Calculated properties

| Formula | Symmetry | Case | observed | Functional | Remark | Result |
|---|---|---|---|---|---|---|
| GeBiSbTe₄ | - | 2D sheet, uniaxial Δa/a_0 = +3% at fixed transverse dimensions, with a the shortest lattice vector | - | r2SCAN | doubtful | IP 5.3 eV |
| CuPt-type GaAs₀.₅Sb₀.₅ | - | under biaxial strain of -1.5% in the (0001) plane | - | r2SCAN+D3(BJ) | - | density of electronic states g(E) within roughly 0.2 eV on either side of the Fermi level 0.009 states/eV per atom |
| cubic yttria | - | under biaxial strain of +1.2% in the (001) plane | unstrained Y2O3 (Ia-3): volume 14.87 Å³/atom (diffraction) | r2SCAN | - | atomic volume 15 Å³ per atom |
| BiInBr6 | - | sheet, +4.8% biaxial strain in its plane | - | HSE06 | - | theoretical bandgap 4.0 eV |
| cubic perovskite KTO | - | under biaxial strain of -2.4% in the (001) plane | unstrained KTaO3 (cubic perovskite, Pm-3m): density 7.022 g/cm³ (calculated from crystal structure) | PBEsol | - | crystallographic density D_x 7.291 g cm⁻³; average distance from each atom to its closest neighbor 2.122 angstrom; distance from tantalum to the closest atom in its first coordination shell 1.947 angstrom; longest Ta–neighbour distance in the first coordination sphere 2.013 angstrom; lattice strain perpendicular to the (001) planes 0.880 % |
| MnP-type iron arsenide | - | under biaxial strain of -1.6% in the (001) plane | - | PBEsol | - | longest As–neighbour distance in the first coordination sphere 2.466 angstrom; lattice strain perpendicular to the (001) planes 1.363 % |
| Ga2PAs | P3m1 | - | GaP0.5As0.5 (alloy, F-43m): band gap 2.05 eV | HSE06@PBE | - | theoretical bandgap 1.7 eV |
| BiInO₂ | P6₃/mmc, no. 194 | - | - | LDA | - | atomic volume 19 Å³ per atom |
| ordered Ge₀.₆Si₀.₄ | R3m, no. 160 | under biaxial strain of -1.6% in the (0001) plane | - | PBE | - | direction-averaged hole mass m_h (harmonic mean) 0.108 m_0; strain energy per atom 6.787 meV atom⁻¹; mean biaxial stress (tension positive) -3.032 GPa |
| niobium disulphide | P3̄m1, no. 164 | under biaxial strain of +3% in the (0001) plane | - | LDA | - | density of electronic states g(E) within roughly 0.2 eV on either side of the Fermi level 0.668 states/eV per atom; Fermi velocity averaged over the Fermi surface 4.163 10⁵ m/s |
| NbHfO₄ | P2₁/c, no. 14 | - | - | SevenNet-0 (machine-learned potential) | - | polycrystalline shear modulus in the Voigt-Reuss-Hill approximation 61.51 GPa; isotropic Young's modulus in the Voigt–Reuss–Hill (VRH) scheme 167.7 GPa; energy relative to the R3̄m phase -76.49 meV atom⁻¹; Hill-averaged Poisson ratio 0.363; v_L (polycrystal) 6.216 km s⁻¹; transverse sound velocity v_t of the polycrystalline aggregate 2.884 km s⁻¹ |
| Nb2Te5 | Cmmm | - | - | PBEsol | - | atomic volume 34 Å³ per atom |